First-principles data

Ge6Se5Te (C2/m) (pressurized to 8 GPa) was studied in r²SCAN, where its longest Ge–neighbour distance in the first coordination sphere equals 2.825 Å and its volumetric strain equals -12.32 %.

HfSnPt2S8 (C2/m) (C2/m site ordering, fraction of unlike pairs = 33%) was studied in HSE06 (remark: doubtful: it includes the strain energy of another functional's geometry), where its E_rel (reference: C2/m ordering, 67% unlike pairs) equals -27.98 meV per atom.

AgYS2O8 (C2/m) was studied in r²SCAN, where its volume equals 15 Å³ per atom.

LiCdPS4 (I-4) was studied in LDA, where its direction-averaged hole mass m_h (harmonic mean) equals 1.028 m_0.

AlMnNi2C (P4/mmm) was studied in PBEsol, where its stiffness matrix element C13 equals 112.2 GPa, its stiffness matrix element C33 equals 526.7 GPa, its stiffness matrix element C44 equals 109.9 GPa, its maximum atom-resolved spin moment equals 0.229 μ_B, its Poisson's ratio (Voigt–Reuss–Hill average) equals 0.280 and its isotropic aggregate V_P equals 7.643 km s⁻¹.

Hf2Ti4AgSb (Pm) was studied in PBEsol, where its volume equals 18 Å³ per atom.

Within rVV10, C10H12As2O4 (P-1) is found to have a conduction-band effective mass of 1.95 m_0.

Within r²SCAN, molybdenum diphosphide (Cmc2_1) (ε_[100] = -1.5%, uniaxial) is found to have a lattice parameter a of 3.115 Å, a lattice parameter b of 11.22 Å, a unit-cell edge length c of 5.022 Å, a crystallographic density D_x of 5.974 g/cm3, a nearest-neighbor distance averaged over all atoms of 2.265 Å and a shortest bond length from P to its first coordination sphere of 2.162 Å. Measurements on MoP2 (Cmc21) find a = 3.145, b = 11.184, c = 4.984 Å (X-ray powder diffraction, on the paper's own axes).

Within PBEsol, Si2CN4 (Aea2) is found to have a calculated smallest valence-to-conduction band gap at the same k-point of 4.327 eV.

ordered Zn0.75Cd0.25Se (Cm) was studied in PBEsol, where its calculated smallest valence-to-conduction band gap at the same k-point equals 0.946 eV. Experimentally, Zn0.75Cd0.25Se (alloy, F-43m) has a band gap of 2.46 eV (film, 15 K, photoluminescence).

WPd8 (I4/mmm) was studied in PBEsol, where its formation enthalpy equals -0.1 eV/atom.

Within PBEsol, BaNbS3 (Pm-3m) (+1% (001) biaxial strain) is found to have a volume of 23 Å³ per atom.

Within MACE-MPA-0 (machine-learned potential), Ir7In (Fm-3m) is found to have a volume of 15 Å³ per atom.

Ti2Co7 (Fmmm) was studied in LDA, where its magnetization M equals 0.8 μ_B/atom.

ordered Si0.5Ge0.5 (P-4m2) (+1.5% (100) biaxial strain) was studied in r2SCAN-L, where its energy at which optical absorption first reaches 10 per micrometre equals 1.946 eV, its spectral reflectance at 589 nm equals 45.83 %, its n(589 nm) equals 5.032, its extinction coefficient at 589 nm equals 0.879, its n(193 nm) equals 0.803 and its extinction coefficient at 193 nm equals 2.616.

Within HSE06, Ba6Mo2N6O (R-3) is found to have a volume of 22 Å³ per atom.